trigonal SnCsSiH in P3m1, #156
functional: HSE06
formation energy: -0.12 eV/atom

orthorhombic Sr$_2$HfC$_4$N$_8$ in Pmna, #53
functional: HSE06
theoretical band gap: 3.99 eV

LuMnC2 in P63/mmc, no spin
functional: r²SCAN
volume: 10.8 Å³/atom

cubic Cd$_4$B$_6$O$_{13}$ in I$\bar{4}$3m, #217
functional: r²SCAN
net magnetic moment: 0.00 μB/atom

BeB2Se4 in P42/m
functional: r²SCAN
density: 2.90 g/cm³
energy above competing phases: 162 meV/atom
cohesive energy: 4.01 eV/atom

orthorhombic LaBO$_3$ in Pnma, #62
functional: r²SCAN+rVV10
density: 5.37 g/cm³
energy above competing phases: -74 meV/atom
cohesive energy: 7.21 eV/atom
measured: LaBO3 (high-temperature monoclinic, P21/m): density = 5.12 g/cm³ (X-ray density)

Mg4SbBr5 in C2/m
functional: r²SCAN+rVV10
net magnetic moment: 0.00 μB/atom

tetragonal AgCuMn$_3$ in P4/nmm, #129
functional: r²SCAN
net magnetic moment: 0.00 μB/atom

tetragonal SnSrN$_2$ in I$\bar{4}$2d, #122
functional: r²SCAN
mean electron effective mass: 0.27 m_e

cubic PbI$_2$ in Pn$\bar{3}$m, #224
functional: r²SCAN+rVV10
density: 4.41 g/cm³
energy above competing phases: 299 meV/atom
cohesive energy: 2.44 eV/atom
measured: PbI2 (P-3m1): cohesive energy = 1.97 eV per atom; PbI2 (hexagonal, layered, P-3m1): density = 6.2 g/cm³

hexagonal Zn$_3$Au$_2$Sr in P6/mmm, #191, wavelength: 633, thickness: 10
functional: PBEsol, from the optical spectrum
plasma energy of the free electrons: 6.53 eV

AlB2P3O12 in Cc
functional: r²SCAN
electronic permittivity: 2.11

trigonal Be$_2$CaAs$_2$ in P$\bar{3}$m1, #164
functional: r²SCAN
density: 3.92 g/cm³
energy above competing phases: -112 meV/atom
cohesive energy: 3.84 eV/atom

rhombohedral SnNb$_4$HfC$_4$ in R3m, #160
functional: PBEsol
rise of pressure for each kelvin at fixed volume and 300 K by PBEsol: 3.90 MPa/K
absolute value of the mean linear thermal expansion at 300 K by PBEsol: 5.8 10⁻⁶/K

cubic CdBa$_2$H$_6$ in Fm$\bar{3}$m, #225
functional: LDA
volume: 13.9 Å³/atom

tetragonal Pd$_2$BaSb$_2$ in I4/mmm, #139
functional: r²SCAN
density: 7.89 g/cm³
energy above competing phases: 8 meV/atom
cohesive energy: 3.92 eV/atom
states at Fermi level: 0.39 per eV per atom

LuCoP in P-6m2
functional: PBE
formation energy: -1.03 eV/atom

cubic NaPF$_6$ in Fm$\bar{3}$m, #225
functional: r²SCAN
electronic permittivity: 1.66

orthorhombic HfGeTe$_4$ in Cmc2$_1$, #36, temperature: 600, bands: hse06, carriers: holes, doping: 19
functional: strained cells' levels (r²SCAN, without spin-orbit coupling)
holes' deformation potential: 1.4 eV

trigonal Pd$_4$Na$_7$As in P3m1, #156
functional: PBEsol
formation energy: -0.15 eV/atom

cubic Li$_2$Te in F$\bar{4}$3m, #216
functional: HSE06
volume: 20.8 Å³/atom
measured: Li2Te (Fm-3m): volume = 22.93 Å³/atom (diffraction)

hexagonal GaInYb in P6$_3$mc, #186
functional: r²SCAN
resistivity at 300 K of a square wire 8 nm wide in r2SCAN: 49.2 μΩ cm

CsRbBr5Cl in Pmn21
functional: G₀W₀@r²SCAN (with r²SCAN's spin-orbit coupling added)
theoretical least direct gap by G0W0 with spin-orbit coupling: 4.69 eV
theoretical excess of the least direct gap over the band gap by G0W0 with spin-orbit coupling: 0.09 eV

monoclinic Hf$_2$Ge$_2$Te$_5$Se in Cm, #8
functional: r²SCAN+rVV10
net magnetic moment: 0.00 μB/atom